{"compound": "ReO₃", "space_group": "P6₃22", "system": "+3% (0001) biaxial strain", "method": "r²SCAN", "density of states within about 0.2 eV of the Fermi energy [states/eV per atom]": 0.211, "elastic strain energy [meV/atom]": 20.18, "direction-averaged in-plane stress σ_ip (positive for tension) [GPa]": 9.417}
{"compound": "KLiTaNbSe6", "space_group": "R3", "method": "PBEsol", "volume per atom [Å3/atom]": 23.7}
{"compound": "ScInGa₂O₆", "space_group": "P3m1", "system": "+0.5% (0001) biaxial strain", "method": "r²SCAN0", "calculated band gap [eV]": 4.70}
{"compound": "TaMoC₂", "space_group": "P4/mmm", "system": "uniaxial [110] strain of -1%", "method": "PET-MAD-S 1.6 (machine-learned potential)", "volume per atom [Å3/atom]": 10.7}
{"compound": "TaSi₂", "space_group": "I4/mmm", "method": "PBE", "volume per atom [Å3/atom]": 14.7, "experimental value": "TaSi2 (P6422): volume = 14.47 Å³/atom (diffraction)"}
{"compound": "HgZn5Te6", "space_group": "Cm", "method": "PET-MAD-S 1.6+D3(BJ) (machine-learned potential)", "volume per atom [Å3/atom]": 29.0}
{"compound": "Ba2HfPbO6", "space_group": "P4/mmm", "method": "PBEsol", "m_e* [m0]": 0.19}
{"compound": "willemite-II Si₃N₄", "space_group": "I4̄3d", "system": "-1.5% (111) biaxial strain", "method": "PBE", "remark": "without LO-TO splitting", "highest optical phonon frequency at Γ [1/cm]": 938, "experimental value": "unstrained Si3N4 (P63/m): highest zone-centre phonon = 1047 cm⁻¹ (Raman)"}
{"compound": "W₂SeTe₃", "space_group": "P3̄m1", "system": "P3̄m1-ordered, unlike-pair fraction 5%", "method": "r²SCAN+rVV10", "E_form [eV per atom]": -0.19}
{"compound": "In₈Se₅S₃", "space_group": "Pm", "method": "HSE06@PBE", "calculated lowest direct bandgap [eV]": 1.176}
{"compound": "PbBi₂TiO₆", "space_group": "R3", "method": "PBEsol", "volume per atom [Å3/atom]": 14.9}
{"compound": "wurtzite CdTe", "space_group": "P63mc", "method": "optB86b-vdW", "remark": "doubtful: it includes the strain energy of another functional's geometry", "E_form [eV per atom]": -0.36, "experimental value": "CdTe (zincblende, F-43m): formation enthalpy = -22.1 kcal/mol"}